compound	space group	case	measured	theory	remark	result
ZrRhPdAu	Pmmm, no. 47	-	-	SOGGA	-	frequency of the lowest Γ-point optical mode (negative values denote imaginary frequencies) 127.3 1/cm
Mg3BN3	P4/mmm	-1.2% uniaxial strain along [110]	-	DFT (PBEsol)	-	E_strained − E_unstrained 0.771 meV per atom; axial stress under uniaxial loading (tensile positive) -1.890 GPa
NaTlSe2S	Cm	-	-	PET-OMAD-S (machine-learned potential)	doubtful: it relaxed to a cell whose proportions differ from the given one's by over 8%	G_VRH 8.75 GPa; E_Hill 22.69 GPa; Poisson's ratio (Voigt–Reuss–Hill average) 0.297; polycrystalline longitudinal elastic wave velocity v_l 2.400 km s⁻¹; polycrystalline transverse sound velocity 1.290 km s⁻¹; θ_D from elastic constants 144.1 K
CaLaPd6Au4	Immm	-	-	HISS	-	electronic density of states near the Fermi level (within about 0.4 eV) 0.251 states/eV per atom
Ca2Mg4SSe5	P-1, no. 2	-	-	HSE06 hybrid DFT	doubtful: it includes the strain energy of another functional's geometry	ΔH_mix relative to Mg6SSe5 (C2/m) and Ca6SSe5 (C2/m) 29.25 meV per atom
MgTaPt2	P4/mmm	-	-	DFT-LDA	-	cell volume per atom 15.4 Å^3/atom
LuSBr	Pmmn, no. 59	on the lattice of TbSBr	-	HSE06+BSE	-	589 nm refractive index with excitonic contributions included 2.398
Hf2Ti3VIn2C2	Fmmm, no. 69	-	-	r2SCAN meta-GGA	doubtful: the cell and its end members may not have kept one structure	ΔH_mix relative to HfTi2InC (P4/mmm) and HfV2InC (P4/mmm) 3.301 meV per atom
TiRuTe	F-43m, no. 216	-	-	PET-OMAD-S (machine-learned potential)	-	cell volume per atom 18.7 Å^3/atom
InAl3P2As2	Amm2, no. 38	+3.6% uniaxial strain along [100], other dimensions held	-	PBE0	-	computed band gap E_g 2.75 eV
barium disilicide	P6/mmm, no. 191	+0.5% uniaxial strain along [11-20]	unstrained BaSi2 (P6/mmm): volume 26.87 Å³/atom (diffraction)	HSE06 hybrid DFT	-	cell volume per atom 24.8 Å^3/atom
Ba4Pd4Te3Se	Imm2, no. 44	+3% biaxial strain in the (010) plane	-	HSE06 hybrid DFT	-	computed band gap E_g 0.55 eV
CdZnGeS4	I-4, no. 82	-	-	HSE06 hybrid DFT	-	computed direct band gap 3.103 eV; hole effective mass (harmonic mean over directions) 0.502 m_e
magnesium cyanamide	R-3m, no. 166	+1% biaxial strain in the (11-20) plane, other dimensions held	-	HSE06 hybrid DFT	-	avg. NN distance r_NN 1.472 Å; shortest bond length from Mg to its first coordination sphere 2.214 Å; maximum first-shell Mg–neighbour separation r_max 2.228 Å
Au3InSnBi	R3, no. 146	-	-	DFT (PBEsol)	-	bulk modulus 87 GPa
Rh2Sn3Pb	Fmm2, no. 42	-	-	WC	-	electronic density of states near the Fermi level (within about 0.2 eV) 0.437 states/eV per atom
Au7Pt	Fm-3m, no. 225	-	-	BEEF-vdW	-	cell volume per atom 18.2 Å^3/atom
Ni8Sn	I4/mmm, no. 139	-3% biaxial strain in the (001) plane	-	HSE03	-	computed band gap E_g 0.00 eV
RbMg4PAs2	P4/mmm, no. 123	-	-	DFT (PBEsol)	-	elastic stiffness constant C13 9.38 GPa; elastic stiffness constant C33 42.10 GPa; elastic stiffness constant C44 7.35 GPa; Poisson's ratio (Voigt–Reuss–Hill average) 0.254; polycrystalline longitudinal elastic wave velocity v_l 4.154 km s⁻¹; polycrystalline transverse sound velocity 2.387 km s⁻¹
AlBF4	I-42m, no. 121	on the lattice of GaBF4	-	HSE06 hybrid DFT	-	computed band gap E_g 4.83 eV
MoCu2	C2/c, no. 15	-	-	DFT (PBEsol)	-	heat of formation 0.29 eV per atom
Ag4Al	Immm, no. 71	at 5 GPa	-	HSE06 hybrid DFT	-	frequency of the lowest Γ-point optical mode (negative values denote imaginary frequencies) 61.36 1/cm
V3Au5	Amm2, no. 38	-	-	DFT (PBEsol)	doubtful	electronic density of states near the Fermi level (within about 0.2 eV) 1.048 states/eV per atom; spin polarization near E_F 27.03 %; maximum local spin moment 1.751 μ_B
Lu2HfIr3Co3In3	Imm2	-	-	HSE06 hybrid DFT	not the ground state	electronic density of states near the Fermi level (within about 0.4 eV) 0.442 states/eV per atom; spin polarization near E_F -8.75 %; maximum local spin moment 1.699 μ_B; ΔH_mix relative to LuIrCoIn (F-43m) and HfIrCoIn (F-43m) -135.5 meV per atom